First-principles data

## monoclinic MnO9V3 [C2/c, no. 15]
r²SCAN+U results
theoretical E_gap: 1.39 eV

## orthorhombic CoY2Zr [Pnma, no. 62]
DFT (r2SCAN) results
J_s: 0.040 T
degree of spin polarisation at the Fermi energy: 15 %

## orthorhombic Ge4Mn3Y2 [Cmce, no. 64]
DFT (r2SCAN) results
atomic volume: 18.4 Å³/atom

## rhombohedral NiTe (nickel(II) telluride) [R-3m, no. 166]
r²SCAN+rVV10 results
colour parameter L*: 82
colour parameter a*: 3
CIE 1976 b* coordinate: 17
chroma (C*_ab): 17

## rhombohedral Ba2NiRhZn6 [R-3m, no. 166]
DFT (r2SCAN) results
small-sphere absorption in water over the 400–700 nm range: 19 μm²/μm³
small-sphere absorption in water over the 700–1350 nm range: 8.5 μm²/μm³

## tetragonal MoZr [P4/nmm, no. 129]
DFT (r2SCAN) results
number of electrons in occupied 4d states per Zr atom: 3.1
centre of gravity of the occupied Zr 4d states with respect to the Fermi energy: -1.59 eV
number of electrons in occupied 4d states per Mo atom: 5.2
centre of gravity of the occupied Mo 4d states with respect to the Fermi energy: -2.22 eV

## monoclinic Cl2S2Th [C2/m, no. 12]
r²SCAN+rVV10 shifted to the HSE06 gap results
direct optical absorption onset E_onset at 1 μm⁻¹: 3.59 eV
theoretical onset–gap separation (E_onset − E_gap): 0.61 eV
direct optical absorption onset E_onset at 10 μm⁻¹: 4.37 eV
α_direct at λ = 589 nm: 0.00 per μm
ideal solar cell efficiency η (thickness L = 0.5 μm, direct absorption): 1.2 %

## orthorhombic Sc2S3 (scandium sesquisulfide) [Fddd, no. 70]
DFT (r2SCAN) results
dE_g/dP: -54.6 meV/GPa
theoretical band gap volume deformation potential: 3.36 eV
theoretical direct band gap deformation potential ∂E_g,dir/∂ln V: 3.57 eV
incompressibility K: 61.4 GPa

## triclinic F2FeLi2O8P2V [P-1, no. 2]
r²SCAN+U results
effective mass of holes in a direction inclined at 19° to [101]: 10 m0
effective mass of holes in a direction inclined at 2° to [10−1]: 25 m0

## InMo6Se4S4 [P1]
DFT (r2SCAN) results
ΔH_f: -0.69 eV/atom

## triclinic Nd2(C2O4)(HPO3)2·4H2O [P-1, no. 2]
DFT (r2SCAN) results
elastic constant C45: -2.8 GPa
elastic constant C46: 0.7 GPa
elastic constant C56: 1.5 GPa

## monoclinic CrHf2K2Se6 [C2/m, no. 12]
r²SCAN+rVV10 results
size of the spin moment per chromium atom with spin-orbit interaction included: 3.46 Bohr magnetons

## monoclinic BaFe2Se3 [Pm, no. 6]
r²SCAN+rVV10 results
modulus of rigidity (G): 16.8 GPa
tensile modulus: 44.1 GPa
Poisson coefficient: 0.31
mass density: 5.45 g/cc
incompressibility K: 36.5 GPa
universal anisotropy index A^U: 0.98
expt.: BaFe2Se3 (Pnma): bulk modulus 33 GPa (powder, synchrotron X-ray diffraction in a diamond anvil cell with helium)

## monoclinic NaO6Sr2W [P2_1/c, no. 14]
DFT (r2SCAN) results
J_s: 0.084 T
degree of spin polarisation at the Fermi energy: -100 %

## NiSe [R3m]
hybrid DFT (HSE06) results
theoretical E_gap: 0.00 eV

## C12H36Br8N6O2Pd3 [P-1]
r²SCAN+rVV10 results
shortest H–O bond length: 0.97 Å
shortest N–H bond length: 1.02 Å
shortest H–C bond length: 1.09 Å
shortest N–Pd bond length: 2.05 Å
shortest H–Br bond length: 2.36 Å
shortest Pd–Br bond length: 2.45 Å

## tetragonal AgInMn2Se4 [I-42m, no. 121]
r²SCAN+rVV10 results
m_h* (ab plane): 3.7 m0
c-axis hole effective mass: 2.0 m0

## orthorhombic Cl3FIn4 [Pmn2_1, no. 31]
r²SCAN+rVV10 results
atomic volume: 26.6 Å³/atom

## monoclinic Au5Ge2Sr4 [P2/m, no. 10]
DFT (r2SCAN) results
atomic volume: 25.8 Å³/atom

## monoclinic AsCoHf2 [P2_1/m, no. 11]
DFT (r2SCAN) results
avg. Bader charge (Hf): 1.52 e
avg. Bader charge (Co): -1.51 e
avg. Bader charge (As): -1.53 e

## triclinic ClF3Re [P-1, no. 2]
r²SCAN+rVV10 results
electron effective mass along c: 2.4 m0

## Na3Pb2NbS6 [C2/m]
DFT (r2SCAN) results
ΔH_f: -1.09 eV/atom

## monoclinic LaVO2(IO3)4·H2O [P2_1, no. 4]
r²SCAN shifted to the HSE06 gap results
n(0): 1.99
electronic part of the relative permittivity (ε_el): 3.97
refractive index at 589 nm: 2.05
optical anisotropy Δn in the long-wavelength limit: 0.078
optical anisotropy Δn (589 nm): 0.090
Abbe no.: 27

## orthorhombic BrLaO7Pb6 [Cmcm, no. 63]
r²SCAN+rVV10 results
shortest Pb–O bond length: 2.17 Å
shortest La–O bond length: 2.53 Å
shortest Pb–Br bond length: 3.31 Å